* alpha-Mg2V2O7, -3% uniaxial strain along [010]: r2SCAN+D3(BJ)-ATM calculated minimum direct band gap 3.587 eV
* Sc4AlSeS2 (P2/m): HSE12s N(E) within ~0.2 eV of EF 0.345 states/eV per atom
* anatase-type ZrO2: GW (G0W0 from PBE) calculated band gap Eg 5.65 eV [experiment: ZrO2 (phase not stated): band gap 5.7 eV (approximate)]
* W2TaSe6 (Cm), on the lattice of W2VSe6: optB88-vdW N(E) within ~0.2 eV of EF 0.393 states/eV per atom
* LiPt4Ni2Pd2 (Imm2): DFT (PBEsol) net spin moment 0.18 μB/atom
* Zr4TiO5 (C2/m): PBEsol+DMFT maximum long-time d-shell magnetic moment in the paramagnetic phase 0.116 μ_B, maximum short-time (τ = 0) d-shell moment 1.431 μ_B, mass enhancement factor 1.065
* Ba2Ag2ZnO2Se2 (I4/mmm): TASK hole conductivity effective mass (directional harmonic mean) 0.583 m0
* Pb2CdSnS4 (P4mm): DFT (PBEsol) volume per atom 23.8 Å^3/atom
* TaNb2VN4 (Pmm2), +2% biaxial strain in the (001) plane: PET-OMAD-S+D3(BJ) (machine-learned potential) lowest Γ-point phonon frequency excluding acoustic modes (imaginary reported as negative) 168.2 cm-1
* Zr3Pt2NiSi3 (P3m1), on the lattice of Ti3Pt2NiSi3: TASK calculated band gap Eg 1.24 eV
* Y2PbSi (Amm2): optB86b-vdW N(E) within ~0.2 eV of EF 0.533 states/eV per atom, average vF 4.464 10⁵ m/s
* Ba3In2As2P2 (Cm), -0.75% biaxial strain in the (001) plane: r2SCAN meta-GGA volume per atom 30.6 Å^3/atom
* CSe2 (Pbcn): HSE06+D3 volume per atom 33.9 Å^3/atom
* Nb3AlN2 (P6_3/mmc), -3% biaxial strain in the (0001) plane, other dimensions held: HSE06 hybrid DFT N(E) within ~0.4 eV of EF 0.518 states/eV per atom, ΔE vs. the undeformed cell 37.02 meV per atom, ⟨σ∥⟩ (tension positive) -14.77 GPa
* Ba2MnMoO6 (Fm-3m), at 10 GPa: r2SCAN meta-GGA volume per atom 12.8 Å^3/atom [experiment: Ba2MnMoO6 (Fm-3m) at ambient pressure: volume 13.69 Å³/atom (diffraction)]
* NiTlS (C2/m): DFT (PBEsol) volume per atom 19.7 Å^3/atom
* PbMgSe2 (P4/mmm), P-1 order with 67% unlike pairs: PET-OMat-S (machine-learned potential) volume per atom 26.2 Å^3/atom
* Cu4AlInS6 (Cm), -2% uniaxial strain along [001]: HSE06 hybrid DFT volume per atom 19.1 Å^3/atom
* Fe3Co6Ni2Pd4 (Cm), Cm order with 67% unlike pairs: HSEsol net spin moment 1.64 μB/atom
* Sc4N2Te3 (Pnma), -3% uniaxial strain along [100]: r2SCANh calculated band gap Eg 1.85 eV
* VNi2Si (P21/m): DFT (PBEsol) volume per atom 11.3 Å^3/atom
* Mn3Pt (Pm-3n): PBEsol+SOC (remark: not the ground state) N(E) within ~0.2 eV of EF 1.743 states/eV per atom, maximum site-projected spin moment 3.146 μ_B, maximum magnitude of the site-projected orbital moment 0.041 μ_B [experiment: Mn3Pt (Cu3Au type, Pm-3m): ordered moment 3 μB (for Mn, 77 K, atomically ordered)]
* Pu (Fddd), +1.2% biaxial strain in the (010) plane: DFT (PBEsol) (remark: without LO-TO splitting) top zone-centre optical mode 196 cm-1
* ZrCu3S4 (P-43m), -0.5% biaxial strain in the (001) plane: TM N(E) within ~0.2 eV of EF 1.032 states/eV per atom